elemental nitrogen (P6_3/mmc, hexagonal) by LAK => computed bandgap 7.63 eV; vs experiment: N2 (Pa-3): optical gap = 8.5 eV (film, 6 K, VUV absorption)
Mg2Bi2O7 (C2/m) by HSEsol => effective mass of electrons 0.29 mₑ
MgHfFe4 (F-43m, cubic) by HSE => magnetic moment 1.56 μ_B/atom
SrYNO (P4/mmm) by MACE-MPA-0 (machine-learned potential) => c44 76.86 GPa, Poisson's ratio (Voigt–Reuss–Hill average) 0.199, longitudinal sound speed in the polycrystalline material 6.446 km/s, transverse sound velocity v_t of the polycrystalline aggregate 3.951 km/s, Debye characteristic temperature from elastic data 513.8 K
HfTaAl4 (F-43m) by SCAN => volume 16.1 Å³/atom
Sc3Sb2Se (Immm), -3.6% uniaxial strain along [100] by GGA-PBEsol => density of states N(E) averaged over approximately E_F ± 0.2 eV 0.366 states/eV per atom, strain-induced change in total energy 8.366 meV/atom, stress along the uniaxial loading direction (positive for tension) -3.321 GPa
L21 TaNi2Ga by GGA-PBEsol => density 11.87 g/cc, nearest-neighbor distance averaged over all atoms 2.557 angstrom, a-axis length 5.905 angstrom, average distance from the Ta site to its 8 nearest neighbors 2.557 angstrom; vs experiment: a = 5.933 Å (diffraction)
V4Mo (R-3m), at 12 GPa by LDA => density of states N(E) averaged over approximately E_F ± 0.2 eV 1.200 states/eV per atom
Rb5AuI4 (I4/mmm), +1% biaxial strain in the (001) plane by r²SCAN => computed minimum direct band gap 3.360 eV
CaMn2Si2N (I4/mmm, tetragonal) by MS-PBEl (remark: not the ground state) => computed bandgap 0.00 eV
LaRh2Si2C (I4/mmm, tetragonal) by MS0 => volume 16.1 Å³/atom
ZrMn2O6 (P-31m, trigonal) by SevenNet-0 (machine-learned potential) (remark: not the ground state) => wavenumber of the lowest-lying optical phonon at the Brillouin zone centre (negative if imaginary) 156.1 cm-1
Ga3AlNAs3 (Pm, monoclinic), -0.5% equibiaxial strain in (001) by MACE-MPA-0+D3(BJ) (machine-learned potential) => wavenumber of the lowest-lying optical phonon at the Brillouin zone centre (negative if imaginary) 64.23 cm-1
TaNbMoPd (F-43m, cubic) by WC => density of states N(E) averaged over approximately E_F ± 0.2 eV 1.118 states/eV per atom, mean Fermi speed 3.439 10⁵ m/s
Ta2Nb3VC6 (P3m1) by optB88-vdW => density of states N(E) averaged over approximately E_F ± 0.4 eV 0.397 states/eV per atom
dilithium peroxide (P-62m, hexagonal), at 3 gigapascals by LAK => volume 7.9 Å³/atom; vs experiment: LiO (P63/mmc) at ambient pressure: volume = 8.37 Å³/atom (diffraction)
BeZn2STeSe (C2, monoclinic) by GGA-PBEsol => longitudinal sound speed in the polycrystalline material 4.723 km/s, transverse sound velocity v_t of the polycrystalline aggregate 2.576 km/s, Debye characteristic temperature from elastic data 309.7 K
Sc2Zr2FeRuCo2 (I4mm, tetragonal), -1.2% equibiaxial strain in (001) by r2SCAN+rVV10 => volume 15.4 Å³/atom
delafossite copper indium oxide, [11-20] axis strained uniaxially by +1.5% by GGA-PBEsol (remark: without LO-TO splitting) => highest optical phonon frequency at Γ 654 cm-1; vs experiment: unstrained CuInO2 (3-layer polytype, R-3m): highest zone-centre phonon = 678 cm⁻¹ (powder, Raman)
DyCoSi3 (I4mm, tetragonal) by LDA+U => magnetic moment 0.99 μ_B/atom
TaPt2 (Immm), +1.2% shear strain between [100] and [010] by GGA-PBEsol => wavenumber of the lowest-lying optical phonon at the Brillouin zone centre (negative if imaginary) 108.9 cm-1
Al2AsSb (Pmm2, orthorhombic) by r²SCAN => density 3.999 g/cc, nearest-neighbor distance averaged over all atoms 2.526 angstrom, a-axis length 4.192 angstrom, lattice parameter b 12.63 angstrom, unit-cell edge length c 5.896 angstrom, average distance from the Al site to its 4 nearest neighbors 2.569 angstrom
SiGe (P-3m1, trigonal), -0.75% equibiaxial strain in (0001) by PET-OMat-S (machine-learned potential) => strain-induced change in total energy 1.437 meV/atom, average of the two in-plane principal stresses (tension taken as positive) -1.412 GPa
In2GeO (R-3m) by MACE-MPA-0 (machine-learned potential) => volume 20.1 Å³/atom